DFT results

We ran HSE on Cu2Mo2O7 [P-1] and found that its volume is 13.2 Å^3/atom.
We ran MACE-MPA-0 (machine-learned potential) on Al₂In₃Sb₃As₂ [Cm] ((001) plane strained biaxially by -2%) and found that its volume is 29.9 Å^3/atom.
We ran GGA-PBEsol on Fe₂RuPb₃O₉ [P4/mmm] and found that its volume is 11.6 Å^3/atom.
When C₁₀H₇N₃ [P-1] is calculated with rVV10 (remark: doubtful: the cell isn't fully relaxed), the volume is 10.1 Å^3/atom. Experiment gives it a volume of 10.56 Å³/atom (293 K, diffraction).
We ran MACE-MPA-0 (machine-learned potential) on RhCoFe₆ [P-4m2] and found that its volume is 12.1 Å^3/atom.
We ran r²SCAN+D3(BJ) on Ag₄TeF₂ [I4/mmm] and found that its volume is 22.9 Å^3/atom.
We ran GGA-PBEsol on Bi₂S₃ [Pccn] ((001) plane strained biaxially by +1.6%) and found that its volume is 27.9 Å^3/atom. As measured, unstrained Bi2S3 (Pnma) has a volume of 24.91 Å³/atom (diffraction).
When SnMg₂O₄ [Cmc2₁] is calculated with HSE, the volume is 10.7 Å^3/atom.
When PbSnPd₄Sc₄ [P4/mnc] is calculated with GGA-PBEsol, the volume is 18.8 Å^3/atom.
We ran MACE-MPA-0 (machine-learned potential) on Lu3PdNi2 [P4/mmm] and found that its volume is 18.9 Å^3/atom.
We ran MACE-MPA-0 (machine-learned potential) on RuAlMo₄N₂ [P-6m2] and found that its volume is 12.5 Å^3/atom.
We ran r²SCAN+rVV10 on GeSnO₂Br₂ [P4mm] and found that its volume is 18.1 Å^3/atom.
When GdCsSeS [P2/m] is calculated with HSE, the volume is 31.7 Å^3/atom.
When V3RhPt4 [Amm2] is calculated with GGA-PBEsol, the volume is 13.9 Å^3/atom.
When TlKCl₂ [R-3m] is calculated with r²SCAN, the volume is 32.2 Å^3/atom.
When Mo4CrSi3 [I4/mcm] (-1% biaxial strain in the (100) plane) is calculated with GGA-PBEsol, the volume is 13.4 Å^3/atom.
We ran SCAN+rVV10 on FeK₃O₄ [I4/mmm] and found that its volume is 16.9 Å^3/atom. In experiments on FeK3O4 (Pnma), the volume is 17.15 Å³/atom (diffraction).
When KFr₂I₃ [P-3m1] (ordering with P-3m1 symmetry, 33% of pairs unlike) is calculated with r²SCAN, the volume is 56.0 Å^3/atom.
We ran HSE06+D3(BJ) on C₁₈H₄Cl₄As₄S₄ [P-1] (under 0.5 GPa pressure) and found that its volume is 15.1 Å^3/atom.
We ran PET-OMAD-S (machine-learned potential) on Sc₃Sb₂Se [Immm] and found that its volume is 22.8 Å^3/atom.
We ran PET-OMat-S+D3(BJ) (machine-learned potential) on Sn3Zr2SSe9 [P3m1] and found that its volume is 24.9 Å^3/atom.
We ran r²SCAN+rVV10 on 1T-NbSe2 [P-3m1] and found that its volume is 22.0 Å^3/atom. Experiment gives NbSe2 (P-6m2) a volume of 22.24 Å³/atom (diffraction).
When Li₃N [Pm-3m] is calculated with HSE, the volume is 14.3 Å^3/atom. As measured, Li3N (P6/mmm) has a volume of 11.36 Å³/atom (diffraction).
We ran GGA-PBEsol on YbNaSe₂ [P6₃/mmc] and found that its volume is 24.5 Å^3/atom. In experiments on YbNaSe2 (R-3m), the volume is 24.67 Å³/atom (298 K, diffraction).
When C7H3F2N [P21/m] is calculated with r²SCAN+D3(BJ)-ATM, the volume is 11.4 Å^3/atom. When it is measured, the volume is 11.80 Å³/atom (172 K, diffraction).
When Be₂Hg₂SeTe₃ [P3m1] ((10-10) plane strained biaxially by +2.4%) is calculated with r²SCAN, the volume is 28.2 Å^3/atom.
We ran PET-OMat-S (machine-learned potential) on Hf₅Si₂N₃ [R-3m] and found that its volume is 14.3 Å^3/atom.
We ran GGA-PBEsol on ordered CdS₀.₅Te₀.₅ [I-42d] and found that its volume is 28.9 Å^3/atom.
When V₂CaSrO₇ [C2] is calculated with GGA-PBEsol, the volume is 15.3 Å^3/atom.
When Ti₃Si₅C₈ [P3m1] is calculated with r²SCAN, the volume is 11.4 Å^3/atom.
When ZnCdO4 [P21/c] is calculated with SevenNet-l3i5 (machine-learned potential), the volume is 11.6 Å^3/atom.
When InAu₅ [P2/m] is calculated with GGA-PBEsol, the volume is 17.6 Å^3/atom.